Simulation summary

Task: estimate the PET-OMat-S (machine-learned potential) result for Ti2NBr [P-6m2].
Answer: elastic stiffness constant C44 82.15 GPa

Q: What does LDA give for InGaAl4N6 [P3m1] (remark: doubtful: it includes the strain energy of another functional's geometry)?
A: The enthalpy of formation is -1.29 eV per atom.

Q: What does PBEsol give for Sr2MnCoO6 [P4/mmm] (uniaxial strain ε = -1% along [110])?
A: The mean transverse normal strain is 0.298 %.

Task: estimate the PBEsol result for Mg3Zn5O8 [P3m1] (ε_biax = +1% in the (11-20) plane).
Answer: strain component in the direction normal to (11-20) -1.049 %

Q: What does HSE06@PBE give for Pb2Zn2S3Se [P3m1]?
A: The calculated minimum direct band gap is 1.912 eV.

Task: estimate the r2SCAN result for cubic barium zirconate.
Answer: calculated minimum direct band gap 3.925 eV
In experiments on BaZrO3 (Pm-3m), the smallest direct gap is 4.89 eV (cubic perovskite, UV-visible transmittance).

Task: estimate the HSE06@PBE result for a 2D slab of AlBSb2.
Answer: calculated band gap 1.41 eV

Q: What does PBE give for ZrMoN2 [P-6m2]?
A: The volume per atom is 12.9 A^3/atom.

Task: estimate the r²SCAN+D3(BJ) result for mercurous fluoride (HgF) [I4/mmm].
Answer: ρ 10.11 g cm⁻³, average nearest-neighbor distance 2.177 Å, cell parameter a 3.609 Å, unit cell dimension c 11.07 Å and average distance from the F site to the atoms in its nearest-neighbour shell 2.177 Å
As measured, it has a density of 8.73 g/cm³ and a = 3.67, c = 10.9 Å (D3_1 type).

Task: estimate the WC result for a 2D slab of indium monotelluride (InTe).
Answer: E_vac − E_CBM 3.73 eV

Task: estimate the PBEsol result for CaPbZrTiO6 [Pm] (ε_biax = +1% in the (010) plane).
Answer: calculated band gap 2.89 eV

Q: What does LDA give for Co2Ni2SiGe3 [Pm] (uniaxial strain ε = -2% along [010])?
A: The volume per atom is 12.1 A^3/atom.